Simulation summary

CaNiAl<sub>9</sub> in No. 194
functional: r2SCAN meta-GGA
volume per atom: 17.6 Å³ per atom
measured: volume 18.07 Å³/atom (diffraction)

CaLaMg2Au4 in P4/mmm
functional: r2SCAN meta-GGA
unscreened Drude plasma energy: 5.58 eV
minimum unscreened plasma energy over polarizations: 5.52 eV
lowest bulk plasmon energy: 11.37 eV
plasmonic figure of merit −ε′/ε″ at 633 nm: 1.4
solar absorptance at zero transmittance: 27 %
visible light transmittance of a 10 nm film: 46 %

LaIrPdSn<sub>2</sub> in No. 11
functional: r2SCAN meta-GGA
volume per atom: 22.4 Å³ per atom

YTi<sub>2</sub>Pd<sub>9</sub> in No. 123
functional: r2SCAN meta-GGA
modulus of rigidity: 81.4 GPa
Young's modulus of elasticity: 211 GPa
Poisson's ratio σ: 0.30
mass per unit volume: 10.2 g/cm^3
incompressibility K: 173 GPa
universal elastic anisotropy (A<sub>U</sub>): 0.27

Sc<sub>3</sub>Sn<sub>2</sub> in No. 127
functional: r2SCAN meta-GGA
mean imaginary dielectric constant ε₂ due to interband transitions at wavelengths of 800 to 2500 nm: 24

Na<sub>2</sub>AgPaTe<sub>4</sub> in No. 10
functional: r2SCAN+rVV10 shifted to the HSE06 gap
n(0): 3.05
ion-clamped dielectric constant: 9.32
589 nm refractive index: 2.79
Δn (long-wavelength limit): 0.605
birefringence at 589 nm: 0.357
energy at which direct absorption first reaches 1 per micrometre: 1.08 eV

C10H16O4 in P-1
functional: r2SCAN+rVV10
bulk modulus K: 16 GPa

Co9S8 in Fm-3m
functional: r2SCAN meta-GGA
remark: With all its spins parallel, the crystal lies 0.42 meV per spin above this order in r2SCAN, which is far less than in the model. So its spins don't follow the model, and none of these values can be relied on
asymptotic Curie temperature: -86 K

La<sub>2</sub>IrZn in No. 38, recoil-free γ-ray resonance absorption by iridium-193
functional: r2SCAN meta-GGA
Ir isomer shift δ (vs. Ir metal): 1.95 mm/s

GdCu(SeO3)2Cl in P-1
functional: r2SCAN shifted to the HSE06 gap
n(0): 1.87
ion-clamped dielectric constant: 3.51
589 nm refractive index: 1.91
Δn (long-wavelength limit): 0.141
birefringence at 589 nm: 0.160
Abbe number: 33

Rb2TiTeSeS in C2/m
functional: r2SCAN+rVV10
n(Rb 4p) per atom summed over filled states: 6.0
occupied Rb 4p band center relative to the valence band maximum: -10.59 eV
n(Ti 3d) per atom summed over filled states: 2.7
occupied Ti 3d band center relative to the valence band maximum: -1.95 eV
n(Te 5s) per atom summed over filled states: 1.8
occupied Te 5s band center relative to the valence band maximum: -9.37 eV

Rb<sub>2</sub>Np<sub>3</sub>RuO<sub>12</sub> in No. 166
functional: r2SCAN meta-GGA
unsigned on-site spin magnetic moment (Np, w/ SOC): 0.94 μ_B
unsigned on-site spin magnetic moment (Ru, w/ SOC): 1.11 μ_B
total spin magnetization with SOC: 2.95 μB per formula unit

PbMnVCl<sub>6</sub> in No. 163
functional: r2SCAN+U+rVV10
valence-band hole effective mass within the ab plane: 17 mₑ

Y3CBi in Cmmm
functional: r2SCAN meta-GGA
enthalpy of formation: -0.71 eV/atom

Sr<sub>8</sub>Ag<sub>3</sub>Au<sub>2</sub> in No. 65
functional: r2SCAN meta-GGA
n(Ag 4d) per atom summed over filled states: 9.9
Ag 4d-band center vs. E<sub>F</sub> (occupied states): -5.09 eV
n(Au 5d) per atom summed over filled states: 9.9
Au 5d-band center vs. E<sub>F</sub> (occupied states): -4.77 eV

Sc<sub>2</sub>Ti<sub>4</sub>Ga<sub>3</sub>C<sub>3</sub> in No. 15
functional: r2SCAN meta-GGA
Fermi-level density of states: 0.33 per eV per atom

BaBe<sub>2</sub>MnCl<sub>8</sub> in No. 148
functional: r2SCAN+U
E_above_hull: 24 meV/atom
mass per unit volume: 3.06 g/cm^3

TlTaOCl<sub>4</sub> in No. 5
functional: HSE06 hybrid DFT
calculated minimum vertical gap between the valence and conduction bands: 3.52 eV
calculated band gap including spin-orbit coupling: 2.99 eV
calculated smallest same-k valence-to-conduction gap with SOC: 3.41 eV

Y<sub>3</sub>Ag<sub>4</sub>Ge<sub>2</sub>Si<sub>2</sub> in No. 71
functional: r2SCAN meta-GGA
n(Y 4d) per atom summed over filled states: 2.1
Y 4d-band center vs. E<sub>F</sub> (occupied states): -2.59 eV
n(Ag 4d) per atom summed over filled states: 9.7
Ag 4d-band center vs. E<sub>F</sub> (occupied states): -5.59 eV
n(Ge 4s) per atom summed over filled states: 1.4
Ge 4s-band center vs. E<sub>F</sub> (occupied states): -8.94 eV

SrIn2Sn2 in P-3m1
functional: r2SCAN meta-GGA
free-carrier plasma frequency: 2.26 eV
rms band velocity at the Fermi level: 5.74 ×10⁵ m/s
interconnect figure of merit ρλ: 59.4 ×10⁻¹⁶ Ω m²
ħω_p,min: 1.71 eV
largest principal plasma frequency: 2.48 eV
resistivity × MFP along the best axis: 51.2 ×10⁻¹⁶ Ω m²

CeW<sub>2</sub>Si<sub>2</sub>C in No. 123
functional: r2SCAN meta-GGA
n(Ce 5d) per atom summed over filled states: 2.3
Ce 5d-band center vs. E<sub>F</sub> (occupied states): -3.49 eV
n(Ce 4f) per atom summed over filled states: 1.2
Ce 4f-band center vs. E<sub>F</sub> (occupied states): -0.57 eV
n(W 5d) per atom summed over filled states: 5.0
W 5d-band center vs. E<sub>F</sub> (occupied states): -3.38 eV

NaTlSnBr6 in P-31c
functional: r2SCAN+rVV10
V<sub>zz</sub> at the Sn nucleus: -0.20 ×10²¹ V/m²
η<sub>Q</sub>(Sn): 0.00
V<sub>zz</sub> at the Br nucleus: 38.6 ×10²¹ V/m²
η<sub>Q</sub>(Br): 0.22
magnitude of C<sub>Q</sub>(Br): 288 MHz
highest Br NQR frequency: 145 MHz

CsAc(SO<sub>4</sub>)<sub>2</sub> in No. 11
functional: r2SCAN meta-GGA
n(S 3p) per atom summed over filled states: 1.2
occupied S 3p band center relative to the valence band maximum: -5.91 eV
n(O 2p) per atom summed over filled states: 4.8
occupied O 2p band center relative to the valence band maximum: -2.56 eV

Cs<sub>2</sub>Na<sub>3</sub>TlO<sub>4</sub> in No. 14
functional: r2SCAN meta-GGA
n(Cs 5p) per atom summed over filled states: 5.9
occupied Cs 5p band center relative to the valence band maximum: -7.92 eV
n(Tl 6s) per atom summed over filled states: 1.0
occupied Tl 6s band center relative to the valence band maximum: -5.04 eV
n(Tl 6p) per atom summed over filled states: 0.9
occupied Tl 6p band center relative to the valence band maximum: -1.80 eV